Simulation summary

## Ca<sub>2</sub>GeSi in Amm2
r²SCAN, for the best-conducting or the mean polarisation results
remark: above a zero of ε1 at 0.89 eV that is too damped to count
energy of the lowest plasmon for the best-conducting or the mean polarisation: 13.12 eV

## magnesium cobaltite in Pnma
r²SCAN results
share of the positive part of the expansion at 300 K that modes with a negative Grüneisen parameter cancel, by r2SCAN: 0.00 %
mean linear thermal expansion at 300 K in the full quasi-harmonic approximation by r2SCAN: 7.3 10⁻⁶/K

## Ti<sub>3</sub>N<sub>2</sub>Se in P-6m2
r²SCAN results
theoretical band gap: 0.00 eV

## Mn5SiB2 in I4/mcm, (114) surface
r²SCAN results
surface energy: 2.38 J/m2

## WMoS<sub>4</sub> in P-6m2
r²SCAN+rVV10 results
volume: 18.3 Å³/atom

## hexagonal dysprosia
r²SCAN results
shear modulus: 55 GPa
Young's modulus: 147 GPa
lab value: Dy2O3 (Ia-3): Young's modulus 168 GPa (ceramic, 298 K, extrapolated to zero porosity); Dy2O3 (Mn2O3 type, Ia-3): shear modulus 64.4 GPa (polycrystal, 298 K, resonance)

## IrPt in R-3m
r²SCAN results
bulk modulus: 316 GPa
lab value: Ir0.5Pt0.5 (fcc solid solution, Fm-3m): bulk modulus 321 GPa (300 K, synchrotron XRD in diamond anvil cell)

## NaAgZn<sub>4</sub>Sc<sub>2</sub>O<sub>8</sub> in R-3m, temperature: 300
r²SCAN results
lattice thermal conductivity along c at 300 K by the Boltzmann equation in r2SCAN: 5.42 W/(m K)

## Be<sub>2</sub>SiP<sub>2</sub>S in I-4m2, carriers: holes, per-atom: 0.1
r²SCAN results
superconducting temperature with 0.1 holes per atom in r2SCAN: 6.1 K
superconducting temperature by anisotropic theory with 0.1 holes per atom in r2SCAN: 6.5 K
electron-phonon coupling λ with 0.1 holes per atom in r2SCAN: 0.62
logarithmic mean energy of the phonons that couple with 0.1 holes per atom in r2SCAN: 24.2 meV

## Mg<sub>6</sub>MnO<sub>8</sub> in Fm-3m
HSE06 results
largest atomic moment: 2.64 μB
magnetisation: 0.00 T
lead of parallel spins over the best other order: -2 meV per magnetic atom

## CoPt<sub>2</sub> in I4/mmm
r²SCAN results
net magnetic moment: 0.92 μB/atom

## SrBe<sub>4</sub>ZrO<sub>7</sub> in P6<sub>3</sub>mc
r²SCAN, quasi-harmonic to first order results
mean linear thermal expansion at 300 K by r2SCAN: 6.0 10⁻⁶/K
mean linear thermal expansion from 300 to 1000 K by r2SCAN: 8.3 10⁻⁶/K
mean Grüneisen parameter at 300 K by r2SCAN: 1.20
thermal pressure coefficient at 300 K by r2SCAN: 3.36 MPa/K